* Al4CdMgO8 (space group F-43m): HSE06@PBE calculated band gap 5.29 eV
* Ag2InSn (space group P4/mmm), +3% biaxial strain in the (001) plane: PBEsol calculated band gap 0.00 eV
* LaO6Sc2Y (space group P4/mmm), using the LaYAl2O6 cell parameters: HSEsol calculated band gap 3.81 eV
* AlF3 (space group Pm-3m), under uniaxial strain of +3% in the [001] direction, other dimensions fixed: GW (G0W0@LDA) calculated band gap 12.15 eV; vs measured: unstrained AlF3 (R-3c): band gap 11.0 eV (approximate value)
* ordered Hg0.5Zn0.5Te (space group P-4m2), under uniaxial strain of -2.25% in the [110] direction, other dimensions fixed: PBE+D4 calculated band gap 0.26 eV
* Pb2ScNbO6 (space group P4/mmm): HSEsol calculated band gap 2.40 eV; vs measured: Pb2ScNbO6 (alloy, Pm-3m): band gap 3.2 eV (optical absorption edge)
* Cu2S4TiZn (space group I-4): PBE calculated band gap 0.72 eV
* O3SnZn (space group R32), pressurized to 5 GPa: r2SCANh calculated band gap 2.84 eV; vs measured: O3SnZn (R-3) at ambient pressure: optical gap 3.7 eV (at an unstated temperature, by optical absorption)
* O2Si (space group Pna21), uniaxial strain ε = -3% along [001]: HSE06@PBE calculated band gap 7.45 eV; vs measured: unstrained O2Si (quartz, P3121): band gap 9.0 eV (approximate)
* MgSSeZn (space group R3m): HSE06@PBE calculated band gap 2.99 eV
* Cd5S2SeTe2 (space group I-4m2), uniaxial strain ε = +2.4% along [001]: PBE+D3(BJ) calculated band gap 0.31 eV
* CaFe2O4 (space group Cmcm): PBEsol calculated band gap 0.00 eV; vs measured: CaFe2O4 (Pnma): band gap 1.9 eV (p-type)